Simulation summary

hybrid DFT (HSE06) gives ScPd4Au in F-43m a volume of 16.6 Å³ per atom.
DFT (r2SCAN) gives AgAlSe2 in P3m1, #156 (uniaxial [1-100] strain of -0.75%) a volume of 21.3 Å³ per atom. Experiment gives unstrained AgAlSe2 (I-42d) a volume of 23.83 Å³/atom (diffraction).
DFT (r2SCAN) gives CdSb2 in P43212, #96 a volume of 36.0 Å³ per atom.
EAM (force field) predicts that NiPd5 in Cmmm, #65 has a volume of 14.2 Å³ per atom.
r²SCAN+rVV10 predicts that Pt5S3Se5Te2 in P3m1, #156 (under 8 GPa) has a volume of 18.5 Å³ per atom.
PET-OMat-S (machine-learned potential) gives La2O2Se in P-3m1 a volume of 20.9 Å³ per atom. As measured, it has a volume of 20.44 Å³/atom (diffraction).
DFT (r2SCAN) gives cubic double perovskite Sr2MnWO6 a volume of 13.0 Å³ per atom. When Sr2MnWO6 (P21/c) is measured, the volume is 12.92 Å³/atom (diffraction).
DFT (PBEsol) gives Rh4Pt in I4/m, #87 a volume of 13.8 Å³ per atom.
DFT (PBEsol) gives Cd3ZnS4 in P-43m, #215 a volume of 23.3 Å³ per atom.
DFT (r2SCAN) gives CoPd2Al3 in P-3m1, #164 a volume of 13.3 Å³ per atom.
SOGGA predicts that Be4ZrTi in Immm, #71 (under biaxial strain of +0.5% in the (001) plane) has a volume of 12.3 Å³ per atom.
DFT (PBEsol) predicts that ScMg2Sb in P4/mmm, #123 has a volume of 21.3 Å³ per atom.